Q: What does r²SCAN give for AgHg2AsBr2 (space group I-42d)?
A: The mean atomic volume is 31 Å3/atom.

When ZrNi3 (P63/mmc) is measured, the volume is 13.27 Å³/atom (diffraction).
Task: estimate the r²SCAN result for D019 ZrNi3.
Answer: mean atomic volume 13 Å3/atom

Q: What does GGA-PBEsol give for hexagonal La2Al2Br (space group P63/mmc)?
A: The mean atomic volume is 27 Å3/atom.

When Tl2MoO4 (P-3m1) is measured, the volume is 19.68 Å³/atom (350 K, diffraction).
Q: What does r2SCAN+rVV10 give for Tl2MoO4 (space group P212121)?
A: The mean atomic volume is 19 Å3/atom.

Task: estimate the r²SCAN result for orthorhombic WReB (space group Ima2).
Answer: mean atomic volume 12 Å3/atom

Q: What does r2SCAN+rVV10 give for orthorhombic Cr2Se2ICl (space group Pmm2)?
A: The mean atomic volume is 24 Å3/atom.

Task: estimate the r²SCAN result for orthorhombic RbLiI2 (space group Pna21).
Answer: mean atomic volume 42 Å3/atom

In the lab, KCO3 (P21/c) shows a volume of 15.33 Å³/atom (diffraction).
Task: estimate the r²SCAN result for KCO3 (space group P21/c).
Answer: mean atomic volume 16 Å3/atom

Task: estimate the r²SCAN result for hexagonal LaCuPb (space group P63mc).
Answer: mean atomic volume 25 Å3/atom

In the lab, MoN (P63mc) shows a volume of 10.01 Å³/atom (diffraction).
Q: What does r²SCAN give for WC-type MoN (space group P-6m2)?
A: The mean atomic volume is 10 Å3/atom.

Q: What does r²SCAN give for cubic Li2NiIrH6 (space group Fm-3m)?
A: The mean atomic volume is 7 Å3/atom.

Task: estimate the r²SCAN result for La3YSi4 (space group Amm2).
Answer: mean atomic volume 25 Å3/atom

Q: What does r²SCAN give for M'-holmium orthotantalate?
A: The mean atomic volume is 12 Å3/atom.

Experimentally, Cs2HgI4 (P21) has a volume of 50.80 Å³/atom (diffraction).
Task: estimate the r²SCAN result for Cs2HgI4 (space group P21/m).
Answer: mean atomic volume 50 Å3/atom

Q: What does r²SCAN give for monoclinic LaP3 (space group C2/m)?
A: The mean atomic volume is 20 Å3/atom.

Task: estimate the r²SCAN result for monoclinic YNb3S6 (space group Cm).
Answer: mean atomic volume 20 Å3/atom